First-principles data

tetragonal Si$_{2}$CO$_{2}$ [I$\bar{4}$m2, tetragonal] by PBE+D3(BJ) -> lattice parameter along the a axis 2.941 Å, unit-cell edge length c 12.39 Å, density 3.105 g/cm3, nearest-neighbor distance averaged over all atoms 1.716 Å, mean layer spacing 6.196 Å
In2NAs [P3m1], S substituting for N, 1 in 9 by PBE+D3 (remark: doubtful: it includes the strain energy of another functional's geometry) -> substitutional energy -2.23 eV
monoclinic Al$_{2}$B$_{3}$P$_{5}$ [Cm, monoclinic], (010) slab, d$_{slab}$ = 5.1 Å by DFT (LDA) -> CBM depth below vacuum 5.08 eV
bcc Fe, (001) slab, d$_{slab}$ = 21.3 Å by DFT-PBE -> density of electronic states g(E) within roughly 0.2 eV on either side of the Fermi level 1.045 states/eV per atom, spin polarization near the Fermi level 12.18 %, largest single-site spin moment (m$_{max}$) 2.977 μ_B
rhombohedral MoSiC$_{2}$ [R3m, rhombohedral], substitutional N on the C site (N$_{\mathrm{C}}$) (3-fold site), 1 of 14 replaced by DFT-PBE -> lattice parameter along the a axis 3.087 Å, unit-cell edge length c 16.87 Å, ⟨d$_{NN}$⟩ (dopant site, 3-fold coordination) 1.845 Å, relative change in volume per atom -0.886 %
WMoS2Te2 [Cm], sheet, 1 layer by PBE+D3(BJ) -> cleavage energy 0.67 J/m^2
orthorhombic BaPbZr$_{2}$O$_{6}$ (barium lead zirconium oxide) [Pmm2, orthorhombic] by SevenNet-0 (machine-learned potential) -> formation energy -2.86 eV/atom
HfZrNbS6 [Cm], sheet, 1 layer by DFT-PBE -> calculated band gap E$_{g}$ 0.00 eV
monoclinic La$_{3}$LuO$_{6}$ (lanthanum lutetium oxide) [Cm, monoclinic], (010) slab, d$_{slab}$ = 5.8 Å by DFT-PBE (remark: doubtful: the cell's symmetry or starting geometry may have kept it from a lower structure) -> IP 3.75 eV
monoclinic In$_{3}$Al$_{2}$GaP$_{3}$As$_{3}$ [Cm, monoclinic] by DFT-PBEsol -> V/N 24.1 Å3/atom
tetragonal YSc$_{2}$InN$_{4}$ (yttrium scandium indium nitride) [I$\bar{4}$m2, tetragonal], neutral Y-on-Sc antisite (Y$_{\mathrm{Sc}}$) (site 2 of 2), in-plane strain: +2.25% biaxial, plane: (001), cell size: 32 atoms, μ$_{i}$ = μ$_{i}$(pure element) by DFT-PBE (remark: doubtful: it includes the strain energy of another functional's geometry) -> formation enthalpy 0.59 eV
RbNaH2O2 [Pm], N substituting for O (6-fold site), 1 in 12 by PBE+D3(BJ) -> net spin magnetic moment per cell 1 μ_B, largest single-site spin moment (m$_{max}$) 0.593 μ_B
monoclinic SnPtS$_{2}$Se$_{2}$ [Pm, monoclinic], two-dimensional crystal, 1 monolayer by DFT (LDA) (remark: doubtful) -> IP 5.55 eV
tetragonal Sr$_{2}$NiMoO$_{6}$, (100) slab, d$_{slab}$ = 11.1 Å by DFT-PBE (remark: not the ground state) -> CBM depth below vacuum 4.75 eV
trigonal MgZnSe$_{2}$ (magnesium zinc selenide) [P3m1, trigonal] by DFT-PBE -> harmonic average of the effective mass of holes over crystal directions 0.345 m0, modulus of rigidity (Hill average) 19.50 GPa, Young's modulus E in the Hill approximation 51.72 GPa, elastic constant C$_{11}$ 77.26 GPa, elastic constant C$_{12}$ 38.30 GPa
rhombohedral In$_{3}$Al$_{2}$P$_{5}$ (indium aluminum phosphide) [R3m, rhombohedral], (11$\bar{2}$0) slab, d$_{slab}$ = 6.1 Å by DFT-PBE -> IP 5.45 eV
rhombohedral PbSnSSe [R3m, rhombohedral], (11$\bar{2}$0) slab, d$_{slab}$ = 10.5 Å by DFT-PBEsol -> surface energy γ 0.40 J/m^2
orthorhombic ZrTiNbN$_{3}$ (zirconium titanium niobium nitride) [Imm2, orthorhombic], neutral Zr-on-Nb antisite (Zr$_{\mathrm{Nb}}$), supercell size: 30 atoms by DFT-r2SCAN -> mean outward NN displacement Δr around the defect -0.004 Å, maximum host-atom displacement 0.101 Å
1T-SnSe2 [P-3m1], sheet, 5 layers by DFT-r2SCAN -> IP 6.13 eV
trigonal HfMoCN [P3, trigonal], neutral Mo-on-Hf antisite (Mo$_{\mathrm{Hf}}$) (3-fold site), 36-atom supercell, referenced to the pure elements by MACE-MPA-0 (machine-learned potential) -> formation enthalpy 2.24 eV
trigonal Cd$_{2}$SeTe [P3m1, trigonal], (11$\bar{2}$0) slab, d$_{slab}$ = 9.1 Å by optB88-vdW (remark: doubtful: it includes the strain energy of another functional's geometry) -> surface energy γ 0.31 J/m^2
rhombohedral PtTe (platinum telluride) [R$\bar{3}$m, rhombohedral], (10$\bar{1}$1) slab, d$_{slab}$ = 10.1 Å by DFT-PBEsol -> electron work function 4.83 eV
monoclinic PdPtGe (palladium platinum germanide) [Pm, monoclinic] by DFT-PBEsol -> average distance between Ge and its 9 nearest neighbours 2.595 Å
trigonal MgZn$_{2}$O$_{3}$ (magnesium zinc oxide) [P3m1, trigonal] by PBE0@PBE -> calculated largest E$_{g}$ near the Fermi energy 3.833 eV, calculated highest occupied to lowest unoccupied eigenvalue gap 3.833 eV [measured: MgZn2O3 (alloy, P63mc): band gap = 3.99 eV (film, optical transmission)]
rhombohedral HfTaCN [R3m, rhombohedral], neutral N-site vacancy (V$_{\mathrm{N}}$), supercell size: 28 atoms by DFT-PBEsol -> mean outward NN displacement Δr around the defect 0.043 Å, maximum host-atom displacement 0.053 Å
W2Ga5, (100) film, about 14 Å thick, with Al for the outermost Ga by DFT-PBEsol -> electron work function 4.56 eV
Ti2InN [P63/mmc] by DFT (LDA) -> lattice parameter along the a axis 3.028 Å, unit-cell edge length c 13.74 Å [measured: a = 3.074, c = 13.975 Å (powder XRD)]
Fe2Ni2B3 [C2/c] by DFT-PBEsol -> formation energy -0.28 eV/atom
Cd3ZnS4 [P3m1], neutral Cd vacancy (site 1 of 3), 32-atom cell by DFT-PBE (remark: doubtful: the moment doesn't fit the electron count, so bands are partly filled on this k-mesh) -> calculated largest E$_{g}$ near the Fermi energy 1.341 eV, calculated highest occupied to lowest unoccupied eigenvalue gap 0.000 eV
orthorhombic TaNbO$_{5}$ (tantalum niobium oxide) [Pmc2$_{1}$, orthorhombic] by DFT-PBEsol -> V/N 12.3 Å3/atom
orthorhombic Ag2SO4 [Fddd], (010) surface, 8.5 Å film by HSE06@PBE -> IP 7.56 eV
trigonal TaMoSSe$_{3}$ [P3m1, trigonal], neutral Mo-site vacancy (V$_{\mathrm{Mo}}$), supercell size: 24 atoms by PBE+D3(BJ) -> density of electronic states g(E) within roughly 0.4 eV on either side of the Fermi level 0.683 states/eV per atom